Formula, Space group, System, expt., Theory, Volume [Å³ per atom]
SnCuLa, F-43m, -, -, PBEsol, 24
AuPt5, P4/mmm, at 15 GPa, -, r2SCAN, 15
L12 Pd3Fe, -, -, -, r2SCAN+rVV10, 14
SiF4, I-43m, at 6 GPa, -, PBEsol+D3(BJ), 12
BiMgCaI, R-3m, -, -, r2SCAN+D3(BJ), 34
MoNbTa2S8, Pmm2, -, -, HSE06+D3(BJ), 18
Rh2Cu, I4/mmm, -, -, r2SCAN, 13
hexagonal zinc sulfide, -, +1.2% uniaxial deformation along [11-20], unstrained ZnS (P63mc): volume 19.81 Å³/atom (diffraction), Stillinger-Weber (force field), 20
AlGa4In2P7, Imm2, +1% uniaxial deformation along [100], -, GFN1-xTB (tight binding), 23
ZnBeSTe, R3m, +0.8% uniaxial deformation along [0001], -, LDA, 20
calcium hexafluorotitanate (CaTiF6), Fm-3m, -, CaTiF6 (R-3m): volume 16.99 Å³/atom (diffraction), HSEsol, 17
YNi2B2, C2/c, -, -, r2SCAN+rVV10, 12
Cd4BeS5, I-4m2, -, -, r2SCAN+rVV10, 23
RhInLi2O4, P2/m, -, -, SevenNet-0 (machine-learned potential), 11
Bi3ScS6, R-3, -, -, PBEsol, 26
sodium dititanate (Na2Ti2O5), C2/m, -, -, PBEsol, 13
Ga2Te5, C2/m, -, -, r2SCAN+rVV10, 32
SrCaZrPbO6, R3, -0.8% uniaxial strain along [1-100], -, r2SCAN, 14
Sn2Ti3Zr3Si, P-62m, -, -, r2SCAN, 20
SrCa3Ga2, P4mm, -, -, r2SCAN, 32
CrHf5, P4/mmm, -, -, PET-OMat-S (machine-learned potential), 21
NbW2MoSi8, Cmmm, -, -, r2SCAN, 14
Ga2In5Sb5As2, R3m, at 3 GPa, -, PBEsol, 29
La2SrS2H4, I4/mmm, -, -, SevenNet-0 (machine-learned potential), 18
SnRh6W, P4/mmm, -, -, r2SCAN, 15
lead metastannate (PbSnO3), R3m, -, PbSnO3 (Fd-3m): volume 15.39 Å³/atom (diffraction), HSE12s, 14
MgSr2B2S6, C2/m, -, -, PET-MAD-S 1.6 (machine-learned potential), 21
Be3ZnS2Se2, R3m, -, -, TM, 17
ordered Pb2CdS1.5Se1.5, C2/m, -, -, LDA, 24
ordered Ba0.5Ca0.5IrGe3, Amm2, at 12 GPa, -, r2SCAN, 18
Pb2SeTe, R-3m, +3% biaxial strain in the (0001) plane, -, r2SCAN, 33
B5N2P2Sb, R3m, -, -, optB88-vdW, 11